Formula, Symmetry, Case, Method, Remark, Result, experiment
rutile-type OsO2, -, [110]–[001] shear strain: +3.6%, r²SCAN, -, electrical resistivity at 300 K 20 μΩ cm, "unstrained OsO2 (P42/mnm): resistivity = 16 μΩ cm (single crystal, 295 K)"
GeBiSe3, R-3, -, r2SCAN+D3(BJ), -, conduction-band effective mass 0.15 m_e, -
ordered Al0.5Ga0.5As0.5Sb0.5, Cc, -, r²SCAN, -, formation enthalpy -0.4 eV atom⁻¹, -
SbRhF6, R-3, -, SevenNet-0 (machine-learned potential), -, K0 22 GPa, -
Mo3AlNi2, P3m1, -, HISS, -, computed band-gap energy 0.0 eV, -
Sc2MoSi5, I4mm, -, AM05, -, "near-Fermi-level density of states (DOS, window half-width ≈ 0.2 eV) 0.540 states/eV per atom", -
V2WTa2, R-3m, -, GGA-PBEsol, -, basal-plane ρλ 4.810 10⁻¹⁶ Ω m²; (ρλ)_c 5.247 10⁻¹⁶ Ω m²; polycrystalline Poisson's ratio ν (Hill average) 0.380; polycrystalline longitudinal elastic wave velocity vl 4.609 km s⁻¹; transverse sound velocity vt of the polycrystalline aggregate 2.029 km s⁻¹; Debye temperature ΘD from the average sound velocity 274.5 K, -
BeCdSi2As4, I-4, uniaxial strain ε = -1.5% along [001], HSE, without LO-TO splitting, top zone-centre optical mode 481 cm^-1, -